Simulation summary

Task: estimate the SCAN result for In₃GaAl₂Sb₆ (P3m1, no. 156) (remark: doubtful: it includes the strain energy of another functional's geometry).
Answer: enthalpy of formation -0.17 eV atom⁻¹

Task: estimate the GLLB-SC result for MoSeTe (P3̄m1, no. 164) (+2.4% equibiaxial strain in (0001)).
Answer: directionally averaged hole effective mass (harmonic mean) 0.895 m₀

Task: estimate the DFT (PBEsol) result for a two-dimensional (2D) nanosheet of TaSnS₄ (lattice parameters set to TaSnSe₄ values).
Answer: mean nearest-neighbor separation 2.495 Å, distance between the outermost atomic planes 2.750 Å and S-site bond length averaged over the 3 nearest neighbours 2.567 Å

Task: estimate the SevenNet-0 (machine-learned potential) result for PbSn₂C₃ (P3m1, no. 156) (-2% axial strain in the [0001] direction).
Answer: E_strain 4.286 meV atom⁻¹ and σ (uniaxial, tension positive) -4.082 GPa

Q: What does DFT (PBEsol) give for Li₃Ge (Fm3̄m, no. 225) (remark: without LO-TO splitting)?
A: The highest phonon wavenumber at q = 0 (without LO–TO splitting) is 400 cm-1.

Q: What does rev-vdW-DF2 give for Ge8S2Se5Te (Pm) (+1% uniaxial strain along [100])?
A: The average volume per atom is 23.7 Å³/atom.

Task: estimate the LDA (VWN) result for WTiS₂Se₂ (P3m1, no. 156).
Answer: theoretical electronic band gap 0.00 eV

Task: estimate the MACE-MPA-0 (machine-learned potential) result for LiAg₃Cl₄ (C2/m, no. 12).
Answer: Voigt–Reuss–Hill shear modulus 6.10 GPa and modulus of elasticity (Hill average) 17.27 GPa

Task: estimate the MACE-MPA-0 (machine-learned potential) result for CuBiTe₂ (Pnma, no. 62).
Answer: enthalpy of formation -0.16 eV atom⁻¹
Measurements on CuBiTe2 (phase not stated) find a formation enthalpy of -61.3 kJ/mol (298 K, EMF).

Task: estimate the HSEsol result for a two-dimensional (2D) nanosheet of SnBiSbTe₄.
Answer: theoretical electronic band gap 0.93 eV

Task: estimate the MACE-MPA-0 (machine-learned potential) result for MgZn₅O₆ (R3, no. 146) (+2% equibiaxial strain in (0001)).
Answer: average volume per atom 12.6 Å³/atom

Task: estimate the AM05 result for ordered Si₀.₅Ge₀.₅ (Cm, no. 8) (lattice parameters set to SiSn values).
Answer: theoretical electronic band gap 0.00 eV
When Si0.5Ge0.5 (alloy, amorphous) is measured, the optical gap is 1.43 eV (film, hydrogenated a-Si,Ge:H, about 50 at.% Ge, magnetron sputtered, Tauc plot).

Q: What does SevenNet-l3i5+D3(BJ) (machine-learned potential) give for In₄PAs₂Sb (Amm2, no. 38) (remark: without LO-TO splitting)?
A: The highest phonon wavenumber at q = 0 (without LO–TO splitting) is 298 cm-1.

Q: What does r2SCAN meta-GGA give for MgCdPb₂O₄ (I4mm, no. 107) (remark: doubtful: it includes the strain energy of another functional's geometry)?
A: The enthalpy of formation is -1.45 eV atom⁻¹.

Q: What does vdW-DF-cx give for Ni₂Ag₃Cu₂Ga (Pmmm, no. 47)?
A: The total DOS at the Fermi energy is 0.309 states/eV per atom.

Task: estimate the DFT-LDA result for Ga3PSb2 (Imm2) (remark: without LO-TO splitting).
Answer: highest phonon wavenumber at q = 0 (without LO–TO splitting) 357 cm-1

Q: What does WC give for GaSn (P6₃/mmc, no. 194)?
A: The lowest zone-centre optic mode frequency (negative when imaginary) is 87.08 cm-1.

Task: estimate the DFT (PBEsol) result for Ni₃TlTe₃ (P6₃/m, no. 176).
Answer: DOS within ~0.4 eV of E_F 0.846 states/eV per atom

Q: What does PBEsol+D3(BJ) give for a two-dimensional (2D) nanosheet of Bi₂S₃ (bismuth trisulfide) (biaxially strained in plane by +2%)?
A: The conduction-band effective mass is 0.24 m₀.

Task: estimate the DFT (PBEsol) result for Ba₃SnHf₂O₉ (P4/mmm, no. 123).
Answer: lowest zone-centre optic mode frequency (negative when imaginary) 69.24 cm-1

Task: estimate the DFT (PBEsol) result for Fe₈PtNi₃ (P3̄m1, no. 164) (-1.5% axial strain in the [0001] direction).
Answer: magnetic moment 1.91 μ_B/atom

Q: What does BLYP give for CdZnSe2 (P3m1)?
A: The average volume per atom is 27.6 Å³/atom.

Task: estimate the DFT-LDA result for Cr₃MoO₁₂ (Pmm2, no. 25).
Answer: theoretical electronic band gap 0.00 eV

Task: estimate the r²SCAN+rVV10 result for B2 HfPt.
Answer: DOS within ~0.2 eV of E_F 0.721 states/eV per atom and ⟨v_F⟩ 6.779 10⁵ m/s

Task: estimate the PBE+D3(BJ) result for SnPt₂Se₆ (P3̄m1, no. 164) (+3% axial strain in the [0001] direction).
Answer: average Poisson strain -0.432 %

Task: estimate the DFT (PBE) result for GeSi₂O₆ (C222, no. 21) (+2% axial strain in the [010] direction).
Answer: average volume per atom 15.0 Å³/atom

Task: estimate the DFT (PBEsol) result for VNbN₂ (P6̄m2, no. 187).
Answer: ⟨v_F⟩ 2.477 10⁵ m/s

Task: estimate the MACE-MPA-0 (machine-learned potential) result for Sr₃HfTi₂O₉ (P3̄m1, no. 164) (+3% equibiaxial strain in (0001), other strain components zero).
Answer: E_strain 27.20 meV atom⁻¹ and average in-plane stress (tensile positive) 10.57 GPa

Q: What does DFT (PBEsol) give for LiVF4 (I41md)?
A: The magnetic moment is 0.33 μ_B/atom.

Q: What does PET-OMAD-S (machine-learned potential) give for wurtzite lithium fluoride (P6₃mc, no. 186) (-2% equibiaxial strain in (0001))?
A: The average volume per atom is 9.8 Å³/atom.
Experimentally, unstrained LiF (Fm-3m) has a volume of 8.17 Å³/atom (diffraction).

Task: estimate the TASK result for Zr₃Sn₃N₈ (R3, no. 146) (remark: doubtful).
Answer: directionally averaged hole effective mass (harmonic mean) 2.369 m₀

Q: What does DFT (PBEsol) give for Ge₅Sn (I4̄m2, no. 119)?
A: The lattice parameter a is 4.119 Å, the cell parameter along the c axis is 17.53 Å, the mass density is 5.381 g/cm3, the mean nearest-neighbor separation is 2.505 Å, the distance from tin to the closest atom in its first coordination shell is 2.606 Å and the maximum first-shell bond length around tin is 2.606 Å.